Simulation summary

1. ordered In$_{0.75}$Ga$_{0.25}$P (R3m), (11-20) face, thickness t = 8.2 Å: PBE+D3 valence band maximum below the vacuum level 5.13 eV
2. ZrTiO4 (I-4m2), (100) surface, 5.9 Å film: DFT-PBEsol calculated min. direct gap 2.730 eV; vs observed: bulk ZrTiO4 (alloy, Pbcn): band gap 3.65 eV (diffuse reflectance at room temperature)
3. SnSi$_2$CGe$_2$ (P3m1): PET-OMat-S (machine-learned potential) average volume per atom 20.0 Å³/atom
4. In$_2$GaSb$_3$ (Imm2), (010) face, thickness t = 6.8 Å: r²SCAN+rVV10 EA 4.50 eV
5. CdAl2Te4 (I41/amd): DFT-r2SCAN lattice constant a 8.360 angstrom, c 11.80 angstrom
6. zinc-blende SiGe (F-43m), (110) surface, 11.9 Å film, hydrogen-capped: DFT-PBE valence band maximum below the vacuum level 4.49 eV
7. Ag$_3$Cu$_2$AuIn$_2$ (Pmm2): DFT-PBEsol average volume per atom 16.9 Å³/atom
8. tetragonal scheelite bismuth vanadate, (001) face, thickness t = 11.6 Å: DFT-r2SCAN calculated min. direct gap 2.476 eV
9. PbCdI4 (P2/m, #10), 2D slab, 2 layers: PBE+D3(BJ) EA 3.93 eV
10. calcium chloride (R-3m), ultrathin sheet, 2 ML: rev-vdW-DF2 cleavage energy 0.18 J m⁻²
11. tantalum pentoxide (Cmmm), (010) face, thickness t = 13.0 Å: DFT (LDA) (remark: doubtful: it includes the strain energy of another functional's geometry) γ$_{surf}$ 0.94 J m⁻²
12. InGa2N3 (Cm), (010) surface, 15.0 Å film: DFT-PBE valence band maximum below the vacuum level 5.24 eV
13. PtNiGeSi (Pmc2$_1$), (010) face, thickness t = 18.0 Å: DFT-PBE average nearest-neighbor distance ⟨d$_{NN}$⟩ 2.365 angstrom, distance between the top and bottom atomic planes of the slab 16.49 angstrom, minimum interatomic distance 2.321 angstrom
14. Li$_2$ZrTeO$_6$ (R3), $\mathrm{Hg_{Li}}$ center (site 2 of 2), substituted fraction x = 1/8: DFT-PBE substitution energy 5.26 eV
15. Au$_2$InGa$_2$ (P6$_3$/mmc): DFT-PBE average volume per atom 21.1 Å³/atom
16. ordered CoAl$_{0.5}$Ga$_{0.5}$ (P4/mmm): DFT-r2SCAN DOS within ~0.4 eV of E$_F$ 0.431 states/eV per atom, E$_{mix}$ (ref. CoGa and CoAl, both Pm-3m) -1.541 meV/atom